Simulation summary

| Formula | Space group | expt. | Functional | Bulk modulus [GPa] |
|---|---|---|---|---|
| RaIr2P2 | P3221 | - | r²SCAN | 130 |
| KTeO3 | Fm-3m | - | r²SCAN+rVV10 | 152 |
| Nb9Ir26Zn9 | C2/m | - | r²SCAN | 263 |
| Mg6O5(O2) | P-3m1 | - | r²SCAN | 159 |
| Mn3V2O8 | P4332 | Mn3V2O8 (Cmce): bulk modulus 106 GPa (high-pressure X-ray diffraction to 12 GPa) | r²SCAN+U | 107 |
| Zn4Be3Si3O13 | P-43n | - | r²SCAN | 145 |
| tetragonal YOF | - | - | r²SCAN | 136 |
| TmAgSe2 | P-421m | - | r²SCAN | 62 |